Computed values

formula  space group  experiment  functional  average volume per atom [Å3/atom]
Au7GaBi2  P-4m2  -  DFT-r2SCAN  20.8
Sc8AsSe4S3  R-3m  -  DFT-r2SCAN  19.4
Zr6In5Sn  Immm  -  DFT-r2SCAN  22.0
C8H9BrF3NO  P1  volume = 10.84 Å³/atom (200 K, diffraction)  r2SCAN+rVV10  10.0